First-principles data

[r2SCAN+rVV10] CuGaTeSe (I212121): shear modulus = 29 GPa, modulus of elasticity = 77 GPa
[r2SCAN] MnCu3 (Pm-3m): shear modulus = 53 GPa, modulus of elasticity = 142 GPa
[r2SCAN] CsW6N9 (P-62m): shear modulus = 54 GPa, modulus of elasticity = 141 GPa
[r2SCAN] CaPd4Au8 (I4/mmm): shear modulus = 32 GPa, modulus of elasticity = 89 GPa
[r2SCAN+rVV10] Cu2HgTeI2 (P31): shear modulus = 12 GPa, modulus of elasticity = 33 GPa
[r2SCAN+U+rVV10] RbFe(CO3)(SeO3) (R3): shear modulus = 23 GPa, modulus of elasticity = 60 GPa
[r2SCAN+rVV10] SrEr2Se4 (Pnma): shear modulus = 32 GPa, modulus of elasticity = 81 GPa
[r2SCAN] Mn6Co5Ga (Cmmm): shear modulus = 100 GPa, modulus of elasticity = 246 GPa
[PBEsol] Y3Sc2Ga3O12 (Ia-3d): shear modulus = 78 GPa, modulus of elasticity = 201 GPa [experiment: Y3Sc2Ga3O12 (garnet, Ia-3d): Young's modulus = 218 GPa (single crystal, Nd,Cr-doped laser crystal)]
[r2SCAN] SrZn4 (I4/mmm): shear modulus = 24 GPa, modulus of elasticity = 63 GPa
[r2SCAN+rVV10] Au8WTcSb6F48 (P-1): shear modulus = 6 GPa, modulus of elasticity = 16 GPa
[r2SCAN] dimolybdenum carbide (Pnnm): shear modulus = 158 GPa, modulus of elasticity = 404 GPa [experiment: Mo2C (Pbcn): shear modulus = 139 GPa (ultrasonic pulse-echo); Mo2C (phase not stated): Young's modulus = 533 GPa (ceramic, 298 K)]
[r2SCAN] ScZr2V3N3 (Pmmn): shear modulus = 140 GPa, modulus of elasticity = 347 GPa
[r2SCAN] tantalum monosulfide (P-6m2): shear modulus = 104 GPa, modulus of elasticity = 269 GPa
[r2SCAN] Ba3MgAu5 (Pmmn): shear modulus = 17 GPa, modulus of elasticity = 45 GPa
[r2SCAN] Hf2Zr2TiC3N2 (C2/m): shear modulus = 192 GPa, modulus of elasticity = 459 GPa
[r2SCAN] Na2BeSiSe4 (C2/c): shear modulus = 14 GPa, modulus of elasticity = 35 GPa
[r2SCAN] AgHg2AlTe4 (I-42m): shear modulus = 15 GPa, modulus of elasticity = 41 GPa
[r2SCAN] Sc2MgHfAs4 (I4/mmm): shear modulus = 59 GPa, modulus of elasticity = 146 GPa
[r2SCAN] B7AsO12 (P213): shear modulus = 3 GPa, modulus of elasticity = 9 GPa
[r2SCAN+rVV10] CuNbF8 (P21/c): shear modulus = 14 GPa, modulus of elasticity = 36 GPa
[r2SCAN+rVV10] Ti6PdZn (Pm-3): shear modulus = 52 GPa, modulus of elasticity = 138 GPa
[r2SCAN] RbPbBiTeO6 (Pmn21): shear modulus = 43 GPa, modulus of elasticity = 111 GPa
[r2SCAN+rVV10] Cs4AsCl3 (P21): shear modulus = 6 GPa, modulus of elasticity = 15 GPa